Simulation summary

Within TASK, anatase TiO₂ ((100) biaxial strain, ε = +2%) is found to have a computed band gap of 3.04 eV. When unstrained TiO2 (anatase, I41/amd) is measured, the band gap is 3.2 eV (bulk).

Within HSE, Mg₂YAg₃ (space group P4/mmm) is found to have a computed band gap of 0.00 eV.

Within PBEsol+DMFT, ZrPd₂Ag (space group I4/mmm) is found to have a computed band gap of 0.00 eV.

wurtzite-derived Zn₂PN₃ was studied in B1WC, where its computed band gap equals 4.04 eV. Experiment gives Zn2PN3 (Cmc21) a band gap of 4.2 eV (powder, N K-edge X-ray emission and absorption spectroscopy).

K₂O (space group Pnma) was studied in PBE0, where its computed band gap equals 4.41 eV.

Ba2AuCu2 (space group R-3m) was studied in HSE, where its computed band gap equals 0.00 eV.

Within r²SCAN, TiNb₂Mo₃ (space group Cmmm) is found to have a computed band gap of 0.00 eV.

PbZn4Se5 (space group Imm2) was studied in HSE, where its computed band gap equals 1.84 eV.

Rb₃ScAl₂Sb₃H₃ (space group R3) was studied in r2SCAN+D3(BJ)-ATM, where its computed band gap equals 1.98 eV.

Within GW (G0W0 from HSE06), Ge3Si (space group R3m) (+2% biaxial strain in the (0001) plane, other dimensions held) is found to have a computed band gap of 0.87 eV.

Within HSE, Hg₂Mg₄SeTe₅ (space group P3m1) is found to have a computed band gap of 0.70 eV.

ordered Sn₀.₁Ge₀.₃Si₀.₆ (space group I-4m2) was studied in LDA, where its computed band gap equals 0.25 eV.

Within HSE, KH3N3C3O3Cl (space group R3m) is found to have a computed band gap of 6.23 eV.

Within HSEsol+SOC, LiYS₂ (space group I4₁/amd) is found to have a computed band gap of 2.73 eV.

Within HSE, Pd₇Al (space group Fm-3m) (at the lattice parameters of Ag₇Al) is found to have a computed band gap of 0.00 eV.

Within r²SCAN, CaCo₂GeP (space group I4mm) (at the lattice parameters of SrCo₂GeP) is found to have a computed band gap of 0.00 eV.

Sn₂Nb₂O₇ (space group C2/m) was studied in optPBE-vdW, where its computed band gap equals 2.07 eV. As measured, Sn2Nb2O7 (Fd-3m) has a band gap of 2.3 eV (powder, diffuse reflectance absorption edge).

Within HSE, Ti₂V₃CN₄ (space group P-6m2) is found to have a computed band gap of 0.00 eV.

Within r²SCAN, B₄P₃Sb (space group P3m1) (+1% uniaxial deformation along [1-100], cell otherwise fixed) (remark: doubtful: the gap is so narrow that the bands may be crossed or inverted) is found to have a computed band gap of 0.09 eV.

ordered Rb₁.₅K₀.₅S (space group P-4m2) was studied in PBE0-1/3, where its computed band gap equals 4.20 eV.

Sc₂GaAlN₄ (space group P2/m) (+2% [100] uniaxial strain) was studied in GW (G0W0 from r2SCAN) (remark: doubtful: the step to a band edge, which was taken from another method's bands, may not hold here), where its computed band gap equals 2.47 eV.

TaPt₂S₅Te (space group Cm) was studied in BEEF-vdW, where its computed band gap equals 0.00 eV.

CuAlC4N4 (space group P-43m) was studied in DD-r2SCANH, where its computed band gap equals 6.33 eV.

Within LDA, 1T-HfS₂ is found to have a computed band gap of 0.88 eV. As measured, it has a band gap of 1.96 eV.